Calculated properties

Compound & Space group & Case & Functional & Remark & Result & measured \\
\hline
Al$_{11}$Cr$_{4}$ & #2 & uniaxial [100] strain of +2.4% & r2SCAN & - & net moment 0.3 μB per atom & - \\
AgNi$_{4}$PdSn$_{8}$ & #12 & -2% isotropic strain within the (001) plane & r2SCAN+rVV10 & - & density of states within about 0.4 eV of the Fermi level 0.316 states/eV per atom; energy relative to the unstrained cell 8.959 meV/atom; mean in-plane stress, positive in tension -3.754 GPa & - \\
platinous sulfide & #84 & +1% isotropic strain within the (100) plane & PBEsol & - & volume 17 Å³ per atom & unstrained PtS (P42/mmc): volume 18.36 Å³/atom (diffraction) \\
ZrPt3Se6Te2 & P3m1 & - & r2SCAN+rVV10 & - & energy of formation -0.7 eV per atom & - \\
N$_{2}$Sc$_{4}$Te$_{3}$ & #62 & uniaxial [100] strain of -3% & r2SCANh & - & calculated band gap 1.9 eV & - \\
Mo$_{5}$Ti$_{3}$ & #123 & +2.4% isotropic strain within the (110) plane & HSE03 & - & calculated band gap 0.0 eV & - \\
GaO$_{6}$Y$_{3}$ & #36 & uniaxial [100] strain of +1.6% & HSE06 & - & lattice constant a 8.972 Å; lattice constant b 11.04 Å; lattice constant c 5.373 Å; density 5.395 g/cm³; mean distance to the nearest neighbour 2.030 Å; shortest distance from Y to its first shell of neighbours 2.193 Å & GaO6Y3 (Cmc21): a = 8.843, b = 11.098, c = 5.398 Å (powder, 295 K, X-ray diffraction, on the paper's own axes) \\
AgMg$_{4}$PdPt$_{2}$ & #166 & - & r2SCAN & - & volume 16 Å³ per atom & - \\
Co$_{2}$FeMn$_{3}$Ni$_{6}$ & #25 & lattice parameters set to Mn$_{3}$FePt$_{2}$Ni$_{6}$ values & r2SCAN & - & net moment 1.9 μB per atom & - \\
BiCl$_{6}$V & #148 & - & AM05 & - & calculated band gap 0.0 eV & - \\
Ru$_{2}$CeSb$_{2}$ & I4/mmm & - & PBEsol+SOC & - & net moment 0.1 μB per atom & - \\
AlCdCuS$_{3}$ & #8 & - & r2SCAN & - & lattice constant a 12.82 Å; lattice constant b 3.835 Å; lattice constant c 5.531 Å; density 4.044 g/cm³; mean distance to the nearest neighbour 2.300 Å; β of the conventional cell 115.4 ° & - \\
SSe$_{7}$TaW$_{3}$ & #156 & uniaxial [11$\bar{2}$0] strain of -1.5% & r2SCAN+D3(BJ) & - & density of states within about 0.4 eV of the Fermi level 0.198 states/eV per atom; energy relative to the unstrained cell 2.793 meV/atom; uniaxial stress, positive in tension -2.924 GPa & - \\
AlAs$_{8}$Ga$_{4}$In$_{3}$ & #6 & -1% isotropic strain within the (010) plane & HSE06 & - & calculated smallest direct gap 0.811 eV & - \\
Sc2Ti2BiSb & I4mm & - & HSE06 & doubtful: it includes the strain energy of another functional's geometry & energy of formation -0.6 eV per atom & - \\
Mn5Rh & P4/mmm & - & MS2 & doubtful: it includes the strain energy of another functional's geometry & energy of formation 0.3 eV per atom & - \\